Computed values

Q: What does PET-OMAD-S (machine-learned potential) give for SnSi11 (space group Cm) (-0.75% uniaxial strain along [001])?
A: The ΔE vs. the undeformed cell is 0.476 meV/atom and the tension-positive uniaxial stress is -0.942 GPa.

Q: What does DFT-PBEsol give for Ti$_{2}$CoCu (space group P4/mmm) (uniaxial strain ε = +2% along [100])?
A: The density of states within about 0.2 eV of the Fermi energy is 1.168 states/eV per atom, the Fermi-surface average of v$_{F}$ is 2.616 10⁵ m/s, the ΔE vs. the undeformed cell is 1.656 meV/atom and the tension-positive uniaxial stress is 2.567 GPa.

Task: estimate the HSEsol result for Nb$_{2}$S$_{5}$ (space group Pbam).
Answer: theoretical E$_{g}$ 0.76 eV

Q: What does DFT-PBE give for HfMn6Sn6 (space group P6/mmm) (spins ferromagnetic)?
A: The total magnetic moment per atom is 1.01 Bohr magnetons per atom.

Task: estimate the DFT-PBEsol result for SnSi3C4 (space group Pm).
Answer: theoretical density 3.049 g cm⁻³, mean nearest-neighbour distance 1.811 angstrom, a-axis lattice constant 6.630 angstrom, unit cell dimension b 2.763 angstrom, length of lattice vector c 7.711 angstrom and angle between the a and c axes of the conventional cell 104.6 degrees

Experimentally, Cs2AgBiBr6 (Fm-3m) has a highest zone-centre phonon of 175 cm⁻¹ (single crystal, Raman spectroscopy at 532 nm).
Q: What does DFT-PBEsol give for elpasolite Cs$_{2}$AgBiBr$_{6}$ (remark: without LO-TO splitting)?
A: The highest Γ-point phonon frequency is 175 cm⁻¹.

Task: estimate the LAK result for ScB$_{5}$N$_{6}$ (space group P-6m2) (constrained to the AlB$_{5}$N$_{6}$ lattice) (remark: doubtful).
Answer: density of states within about 0.4 eV of the Fermi energy 0.080 states/eV per atom

Q: What does DFT-PBE give for cubic CdTe (-1.2% (001) biaxial strain)?
A: The ΔE vs. the undeformed cell is 1.441 meV/atom and the average in-plane stress (tensile positive) is -0.465 GPa.